PET-MAD-S 1.6+D3(BJ) (machine-learned potential) gives MgScS2I [I-4m2] (remark: without LO-TO splitting) a maximum zone-center phonon frequency (no LO-TO splitting) of 369 1/cm. PBE+D3(BJ) gives InB₄P₅ [Cm] a mean atomic volume of 13.6 Å^3/atom. GW (G₀W₀@PBE) gives SiO₂ [P3₁21] (at 9 GPa) a theoretical direct gap Eg,dir of 9.389 eV. As measured, SiO2 (P42/mnm) at ambient pressure has an optical gap of 8.75 eV (single crystal, 290 K, optical absorption threshold). GGA-PBE predicts that Eu₃InO [Pm3̄m] has a mean atomic volume of 25.5 Å^3/atom. PBE+U predicts that NaMgCoF₆ [C2] has a heat of formation of -2.94 eV per atom. MACE-MPA-0+D3(BJ) (machine-learned potential) gives LuSi₂TaO₈ [I4̄] a Hill-averaged shear modulus GH of 107.4 GPa, a VRH-averaged elastic modulus E of 278.8 GPa, an elastic stiffness c11 of 430.5 GPa, an elastic stiffness c12 of 176.0 GPa, an elastic stiffness c13 of 145.9 GPa and an elastic stiffness c33 of 310.6 GPa. GGA-PBEsol predicts that ScY2AlN4 [P-42m] has a conduction-band effective mass of 0.34 m_e. GGA-PBEsol predicts that Ti4Ni4GeSi3 [Pm] has a lattice parameter along the a axis of 6.115 Å, a lattice parameter b of 3.643 Å, a unit-cell parameter c of 6.985 Å, a volumetric mass density of 6.222 g/cm3, a mean nearest-neighbour (NN) spacing of 2.385 Å and an interaxial angle β in the conventional cell of 90.26 degrees.